{"formula": "tetragonal WTiC", "sg": "I4₁md", "xc": "DFT (PBEsol)", "remark": "without LO-TO splitting", "ω_max(Γ) [1/cm]": 770}
{"formula": "AgCu2AlO4", "sg": "I-42m", "xc": "PET-OMat-S (machine-learned potential)", "remark": "without LO-TO splitting", "ω_max(Γ) [1/cm]": 665}
{"formula": "monoclinic MnTi₄Hf", "sg": "C2/m", "case": "-3.6% isotropic strain within the (001) plane", "xc": "MACE-MPA-0 (machine-learned potential)", "remark": "without LO-TO splitting", "ω_max(Γ) [1/cm]": 237}
{"formula": "rhombohedral VSr₃PO₈", "sg": "R3m", "case": "10 GPa", "xc": "PBE0", "remark": "without LO-TO splitting", "ω_max(Γ) [1/cm]": 1087}
{"formula": "TiO2(B)", "sg": "C2/m", "experiment": "TiO2 (C2/m): highest zone-centre phonon = 857 cm⁻¹ (nanostructure, Raman spectroscopy)", "xc": "DFT (PBEsol)", "remark": "without LO-TO splitting", "ω_max(Γ) [1/cm]": 836}
{"formula": "RuSi", "sg": "Pnma", "case": "on the lattice of PtSi", "xc": "DFT (PBEsol)", "remark": "without LO-TO splitting", "ω_max(Γ) [1/cm]": 334}
{"formula": "hexagonal Au₄SrBa", "sg": "P6/mmm", "xc": "DFT (PBEsol)", "remark": "without LO-TO splitting", "ω_max(Γ) [1/cm]": 132}
{"formula": "orthorhombic Al₃As₂Bi", "sg": "Imm2", "case": "fixed Al₃As₂Sb cell", "xc": "MACE-MPA-0+D3(BJ) (machine-learned potential)", "remark": "without LO-TO splitting", "ω_max(Γ) [1/cm]": 365}